Calculated properties

DFT (LDA) gives the C1 Ca1 N1 Ni1(100) surface (P4/nmm) (6.8 Å thin film) (remark: doubtful: the average over energy may be far from the value at the Fermi level itself, and can even change the other way) a density of electronic states g(E) within roughly 0.2 eV on either side of the Fermi level of 0.414 states/eV per atom. mBEEF gives N(O) (site 4 of 6) in Mg1 O1 (P3m1) (1 of 24 replaced) a net spin magnetisation per cell of 1 μ_B and a largest local magnetic moment (spin contribution) of 0.554 μ_B. PBEsol+DMFT predicts that the Al3 Co4 Fe1(110) surface (P4/mmm) (4.0 Å thin film) has a calculated VBM–CBM gap of 0.00 eV. N12 gives Au7Ag3 (C2/m) a mean atomic volume of 17.2 Å^3/atom. DFT (r2SCAN) predicts that As2 Ba1 Hf1 (R3̄m) has a density of electronic states g(E) within roughly 0.4 eV on either side of the Fermi level of 0.148 states/eV per atom. hybrid DFT (HSE06) gives the Ir1 O2(101) surface (P4₂/mnm) (5.2 Å thin film) (remark: doubtful: it includes the strain energy of another functional's geometry) a surface energy per unit area of 1.90 J/m2. r²SCAN+D3(BJ)-ATM+SOC predicts that Mo1 Nb1 Ti1 (P3m1) (remark: doubtful: it includes the strain energy of another functional's geometry) has a ΔH_f of -0.07 eV atom⁻¹. B1WC predicts that Pt(Li) (site 3 of 3) in beta-Li₃TaO₄ (C2/c) (1 of 12 replaced) has a calculated maximum gap around the Fermi energy of 1.880 eV, a calculated gap between the highest occupied and lowest unoccupied levels of 1.880 eV, a net spin magnetisation per cell of 1 μ_B and a largest local magnetic moment (spin contribution) of 0.687 μ_B. When undoped Li3TaO4 (C2/c) is measured, the smallest direct gap is 4.85 eV (diffuse reflectance). DFT (r2SCAN) predicts that the Hf6 P1 Si2(101̄0) surface (P6̄2m) (12.4 Å thin film) has a work function of 3.93 eV. hybrid DFT (HSE06) gives neutral Mg(Sr) in Mg1 P1 Sr3 (Pm3̄m) (40-atom supercell) a density of electronic states g(E) within roughly 0.4 eV on either side of the Fermi level of 0.684 states/eV per atom. r²SCAN+SOC gives the Pt4 V1(101) surface (I4/m) (9.8 Å thin film) (remark: doubtful: it includes the strain energy of another functional's geometry) a surface energy per unit area of 2.44 J/m2. DFT-PBEsol predicts that Mo(Ir) in L10 NbIr (1 of 16 replaced) (remark: doubtful) has a substitutional energy of 1.87 eV.